| formula | space group | case | method | remark | result | observed |
|---|---|---|---|---|---|---|
| fergusonite lanthanum niobate | - | +0.75% shear strain between [100] and [010] | DFT-r2SCAN | - | computed smallest direct gap 4.400 eV | unstrained LaNbO4 (monoclinic fergusonite, C2/c): band gap = 4.35 eV (powder, UV-vis diffuse reflectance) |
| C14H14Cl2N2OHg | P-1 | - | HSE06+D3 | - | computed smallest direct gap 2.928 eV | - |
| Ag2SiS3 | No. 14 | +3% uniaxial strain along [010] | GW (G0W0 from r2SCAN) | - | computed smallest direct gap 2.627 eV | - |
| C20H8N2S4 | No. 14 | - | HSE06+D3 | - | computed smallest direct gap 2.667 eV | - |
| BiInRb2Cl6 | No. 225 | - | DFT-HSE06 | - | computed smallest direct gap 1.821 eV; median energy of the optical transitions 5.995 eV | - |
| LaKO2 | No. 194 | on the lattice of KYO2 | DFT-HSE06 | - | computed smallest direct gap 4.794 eV | - |
| ordered In0.6Al0.4As0.4Sb0.6 | No. 8 | +1% biaxial strain in the (001) plane | DFT-PBEsol | doubtful: the gap is so narrow that the bands may be crossed or inverted | computed smallest direct gap 0.071 eV | - |
| ordered Mo0.5W0.5N2 | No. 187 | +2% biaxial strain in the (11-20) plane | DFT-HSE06 | - | computed smallest direct gap 1.402 eV; hole mass (harmonic mean over directions) 0.374 m_e; energy relative to the unstrained cell 20.59 meV/atom; mean in-plane stress, positive in tension 17.57 GPa | - |
| Cd2Pb3S5 | No. 139 | +0.75% biaxial strain in the (100) plane | DFT-HSE06 | - | computed smallest direct gap 1.215 eV; hole mass (harmonic mean over directions) 0.253 m_e; energy relative to the unstrained cell 0.932 meV/atom; mean in-plane stress, positive in tension 0.813 GPa | - |
| CsMgIrCl6 | P312 | - | HSEsol | - | computed smallest direct gap 3.890 eV | - |
| W2CdSrO8 | No. 82 | - | LC-ωPBE | - | computed smallest direct gap 10.24 eV | - |
| Cd2Zn3STe4 | R3m | +6.75% shear strain between [1-100] and [11-20] | vdW-DF2 | doubtful: the gap is so narrow that the bands may be crossed or inverted | computed smallest direct gap 0.089 eV | - |
| Zn5HgS4Te2 | No. 146 | - | DFT-PBEsol | - | computed smallest direct gap 0.562 eV | - |
| Cd3Al2Se6 | R3 | - | DFT-HSE06 | - | computed smallest direct gap 2.432 eV | - |
| C2H8CaN2O4Te2 | No. 14 | at 8 GPa | rVV10 | - | computed smallest direct gap 2.707 eV | - |
| CsIBr6 | No. 2 | started as P1 | DFT (LDA) | - | computed smallest direct gap 1.630 eV | - |